At the MACE-MPA-0 (machine-learned potential) level, Zn2HgCdSe4 (P3m1) shows a V/N of 27.0 Å3/atom.
At the DFT (PBEsol) level, ordered Cd0.5Hg0.5S (P-4m2) shows a bulk elastic modulus of 61 GPa.
At the DFT (PBEsol) level, PtTiSi4 (Amm2) (in the TiNiSi4 lattice) shows a density of states within about 0.2 eV of the Fermi energy of 0.563 states/eV per atom.
According to LAK, Ge2HfZrO6 (P4/mmm) (remark: doubtful: it includes the strain energy of another functional's geometry) has a heat of formation of -2.31 eV atom⁻¹.
At the DFT (PBE) level, TiSiC2 (P3m1) (+4.5% uniaxial strain along [1-100]) shows a V/N of 12.1 Å3/atom.
According to MACE-MPA-0 (machine-learned potential), HgCaOSe (P3m1) has a V/N of 24.4 Å3/atom.
According to vdW-DF-cx, L12 Pt3Y (Pm-3m) has a V/N of 16.9 Å3/atom. As measured, it has a volume of 16.93 Å³/atom (diffraction).
According to DFT (PBEsol), Pb3CaS2Se2 (R-3m) has a V/N of 26.3 Å3/atom.
At the DFT (PBEsol) level, sulvanite copper niobium sulfide (P-43m) shows a lowest optical-branch frequency at the BZ center (negative for an imaginary mode) of 90.72 cm^-1, a mean electronic dielectric constant ε∞ of 6.806, a zero-frequency electronic refractive index (directional average) of 2.609 and an extraordinary minus ordinary refractive index of 0.000.
According to PET-MAD-S 1.6 (machine-learned potential), 2H-silicon carbide (P63mc) (+1.2% biaxial strain parallel to (10-10)) (remark: without LO-TO splitting) has an ω_max(Γ) of 809 cm^-1. Experimentally, unstrained SiC (3-layer polytype, F-43m) has a highest zone-centre phonon of 795 cm⁻¹ (Raman).
According to HSE06@PBE, c-hafnium oxide has a calculated minimum direct band gap of 5.577 eV. As measured, HfO2 (monoclinic, P21/c) has a smallest direct gap of 5.61 eV (powder, 300 K, diffuse reflectance).
At the WC level, InLa3B (Pm-3m) shows a density of states within about 0.2 eV of the Fermi energy of 1.021 states/eV per atom.
According to DFT (PBE), LiNbNCl (P-6m2) (at 9 GPa) has a calculated band gap of 0.00 eV.
According to PBE+D3(BJ), tin disulfide (I-42d) has a heat of formation of -0.44 eV atom⁻¹. Experimentally, SnS2 (P-3m1) has a formation enthalpy of -40 kcal/mol (298 K).
According to DFT (PBE), BaSrZr2O6 (P4/mmm) has a heat of formation of -3.25 eV atom⁻¹.
At the SCAN level, VWSe3Te (P3m1) shows a density of states within about 0.2 eV of the Fermi energy of 0.184 states/eV per atom, a spin polarization around the Fermi energy of 27.16 % and a maximum spin magnetic moment on a single atom of 1.225 μB.